Simulation summary

Crystal, Space group, Case, Theory, Calculated smallest direct gap [eV], experimental value
BaSrHf2O6, P4/mmm, -2% biaxial strain in the (100) plane, DFT (PBEsol), 3.759, -
Ga3PAs2, Cc, -, LDA (VWN), 0.679, -
CsPbI3, P4/mbm, -, GW (G0W0@PBE), 2.091, -
Cd6HgTe7, R3m, [0001] axis strained uniaxially by -1.5%, DFT (PBE), 0.234, -
Hf8O13, R-3, +0.8% biaxial strain in the (10-10) plane, PBE0@PBE, 2.061, -
HfSnS4, P-3m1, -, GW (G0W0@LDA), 2.544, -
Sb2SeTe2, -, freestanding sheet, HSE06@PBE, 1.257, -
CdZnS2, P63mc, "+2% biaxial strain in the (10-10) plane, other dimensions held", DFT (PBEsol), 1.121, -
MgZn2O3, Imm2, +1.8% shear strain between [001] and [100], HSE06@PBE, 3.132, "MgZn2O3 (alloy, P63mc): band gap 3.99 eV (film, optical transmission)"
Al2PAs, R3m, under an applied pressure of 6 GPa, DFT (PBEsol), 2.029, -
Cd7HgSe6Te2, Amm2, -, HSE06@PBE, 0.978, -
GeSi2, P3m1, -, GW (G0W0@PBE), 1.737, -
CdZnSSe, P3m1, lattice fixed to that of HgZnSSe, hybrid DFT (HSE06), 1.665, "Cd0.5Zn0.5S0.5Se0.5 (wurtzite, P63mc): band gap 2.43 eV (film, 300 K, optical transmission)"
GeZrTi2O8, Imm2, -, DFT (PBE), 1.495, -
SnSi5, P2_1/m, "+2% equibiaxial strain in (001), other strain components zero", HSE03, 0.786, -
Al2O3, R3m, -, HSE06@PBE, 5.955, "Al2O3 (α, R-3c): band gap 8.8 eV (300 K)"
PbSn2Se3, P-3m1, -, hybrid DFT (HSE06), 0.155, -
LaYAl2O6, P4/mmm, -, hybrid DFT (HSE06), 4.709, -
Sr2ZrTiO6, P4mm, -, DFT (PBE), 2.369, -
TiSiO4, Cmmm, -, GW (G0W0@PBE), 2.704, -
w-BN, P6_3mc, (10-10) in-plane biaxial strain of +1.6%, HSE06@PBE, 9.779, "BN (hexagonal (h-BN), P63/mmc): smallest direct gap 6.4 eV (film, 300 K, photocurrent spectroscopy)"
Ga4Se3S, P3m1, -, PBE+D3(BJ), 0.974, -
InGa2AlO6, R3, "-4.5% [1-100] uniaxial strain, lateral dimensions fixed", DFT (PBE), 2.854, -
ScGaN2, P3m1, "+4.5% equibiaxial strain in (11-20), other strain components zero", HSEsol, 2.775, -